Computed values

YScOS2 (P4/nmm) by MACE-MPA-0 (machine-learned potential) → bulk modulus 84 GPa
Ir-Re compound IrRe$_{3}$ (Pm-3m) by SOGGA → bulk modulus 417 GPa
K2TeI6 (I4/m) by DD-RSH-CAM → theoretical band gap 2.72 eV [experiment: K2TeI6 (P21/c): optical gap 1.38 eV (optical)]
B$_{2}$In$_{3}$N$_{4}$P (I-4m2) by evGW0@r²SCAN → theoretical smallest direct gap 0.577 eV
ordered Cd$_{0.2}$Mg$_{0.8}$Se$_{0.2}$Te$_{0.8}$ (Imm2) by SevenNet-l3i5 (machine-learned potential) → lowest optical phonon at the zone centre (negative if imaginary) 33.26 cm⁻¹
Mg2SnCdS4 (C2/m) by PBEsol (remark: without LO-TO splitting) → highest zone-center phonon 278 cm-1
ordered SnTaTe$_{0.25}$Se$_{0.75}$ (I4mm), +2% biaxial strain in the (001) plane, other dimensions held by r²SCAN+D3(BJ) (remark: doubtful) → energy relative to the unstrained cell 9.941 meV/atom
LuSeO$_{3}$F (P-1), -1% biaxial strain in the (001) plane by PBEsol → volume 15.2 Å³/atom
PbGeSeO$_{6}$ (P312), on the lattice of PbGeTeO6 by r2SCAN → elastic constant C33 113.2 GPa, elastic constant C44 37.91 GPa, Poisson's ratio (Hill average) 0.258, longitudinal speed of sound in a polycrystal 5.096 km/s, transverse speed of sound in a polycrystal 2.909 km/s, elastic Debye temperature 402.0 K
barium rhodium phosphide (Ba$_{4}$RhP) (C2/m), +1.6% biaxial strain in the (001) plane by r2SCAN → volume 49.3 Å³/atom
Y2Pd2O5 (P42/m) by HSE06 → theoretical band gap 3.06 eV
TeSe$_{3}$O (P1) by B3PW91 → theoretical band gap 2.11 eV